Q: What does HSE give for Fe5Pt4Ni (space group Pmmm) (+3.6% biaxial strain in the (001) plane)?
A: The calculated bandgap energy is 0.00 eV.

Task: estimate the r²SCAN result for K2PdS2 (space group Cmc2_1).
Answer: calculated bandgap energy 1.36 eV

Task: estimate the MS2 result for O3PbZn2 (space group Immm) (fixed BaZn2O3 cell).
Answer: calculated bandgap energy 1.40 eV

Task: estimate the HSE result for Li2PdSr (space group Cmcm).
Answer: calculated bandgap energy 0.00 eV

Task: estimate the HSE result for KPuCO5 (space group P63/mmc).
Answer: calculated bandgap energy 4.47 eV

Q: What does rev-vdW-DF2 give for S4Sn3TaTe4 (space group Pm) (fixed TaMo3S4Te4 cell)?
A: The calculated bandgap energy is 0.00 eV.

Task: estimate the GGA-PBEsol result for ordered Sn0.2Si0.8 (space group I-4m2) (+2% (001) biaxial strain, out-of-plane dimension fixed) (remark: doubtful: the gap is so narrow that the bands may be crossed or inverted).
Answer: calculated bandgap energy 0.12 eV

Task: estimate the HSE result for Au2LaSi2 (space group P4/nmm).
Answer: calculated bandgap energy 0.00 eV

Task: estimate the HSE result for WCo2Zn (space group P4/mmm).
Answer: calculated bandgap energy 0.00 eV

When unstrained GeTa3 (A15 (Cr3Si type), Pm-3n) is measured, the band gap is 0 eV (a metal, no gap).
Q: What does GGA-PBEsol give for alpha-GeTa3 (ε_biax = -1.5% in the (001) plane)?
A: The calculated bandgap energy is 0.00 eV.

Q: What does HSE give for SnCd3SeTe3 (space group Amm2) (+3% shear strain between [100] and [010])?
A: The calculated bandgap energy is 0.54 eV.

Task: estimate the HSE06+D3 result for SeS (space group P1) (at 6 GPa).
Answer: calculated bandgap energy 1.69 eV

Task: estimate the WC result for Ga3NiSr (space group I4mm).
Answer: calculated bandgap energy 0.00 eV

Task: estimate the DFT-LDA result for Be2F3I (space group Cm) (ε_[010] = +0.5%, uniaxial).
Answer: calculated bandgap energy 5.00 eV

Task: estimate the optB88-vdW result for N2PbSn4Zn (space group P-6m2).
Answer: calculated bandgap energy 0.00 eV

Q: What does r2SCANh give for ordered In0.6Al0.4As0.4Sb0.6 (space group R3m)?
A: The calculated bandgap energy is 0.30 eV.

Q: What does HSE06@PBE give for Br6Rb3Sb (space group Fm-3m) (at 3 gigapascals)?
A: The calculated bandgap energy is 3.49 eV.

Task: estimate the HSE result for BaNb5O8 (space group P4/m) (ε_biax = +1.5% in the (001) plane).
Answer: calculated bandgap energy 0.00 eV

Q: What does DFT-LDA give for ordered CsSbTe0.5Se1.5 (space group P1)?
A: The calculated bandgap energy is 1.43 eV.

Task: estimate the HSE result for O6TaTi2 (space group P-31m) (P-31m configuration, 67% heteroatomic pairs).
Answer: calculated bandgap energy 0.00 eV

In experiments on unstrained IrTi (phase not stated), the band gap is 0 eV (a metal, no gap).
Task: estimate the PBEsol+DMFT result for IrTi (space group P4/mmm) (applied [001]–[100] shear of +5.4%).
Answer: calculated bandgap energy 0.00 eV

Task: estimate the HSE result for Ta3CoBi (space group P21/m).
Answer: calculated bandgap energy 0.00 eV

Q: What does evGW0@r2SCAN give for C3HClO3 (space group P21/c)?
A: The calculated bandgap energy is 8.14 eV.

Task: estimate the AM05 result for BGa2In3Sb6 (space group P3m1) (ε_biax = -2% in the (11-20) plane).
Answer: calculated bandgap energy 0.00 eV

Task: estimate the WC result for ordered Rb1.5K0.5ZnPb (space group Pm) (ε_biax = -2.25% in the (001) plane) (remark: doubtful: the gap is so narrow that the bands may be crossed or inverted).
Answer: calculated bandgap energy 0.12 eV

Experiment gives Ga2Te5 (I4/m) a smallest direct gap of 1.36 eV (film, optical absorption corrected for scattering).
Q: What does evGW@r2SCAN give for Ga2Te5 (space group Cmc2_1) (ε_[100] = +0.8%, uniaxial)?
A: The calculated bandgap energy is 1.49 eV.

Task: estimate the HSE result for Ni5Ru (space group Amm2).
Answer: calculated bandgap energy 0.00 eV

Experiment gives LaLuO3 (Pnma) an optical gap of 5.6 eV (perovskite).
Task: estimate the sX-LDA result for perovskite LaLuO3.
Answer: calculated bandgap energy 6.32 eV

Q: What does HSE give for ordered Al0.25Ga0.75P0.5As0.5 (space group R3m)?
A: The calculated bandgap energy is 1.96 eV.

Q: What does HSE give for NiSn2 (space group I4/mcm)?
A: The calculated bandgap energy is 0.00 eV.

Q: What does r²SCAN give for CuMgSn2 (space group Cmcm)?
A: The calculated bandgap energy is 0.00 eV.

Q: What does HSE give for HfVNb2N2 (space group Amm2)?
A: The calculated bandgap energy is 0.00 eV.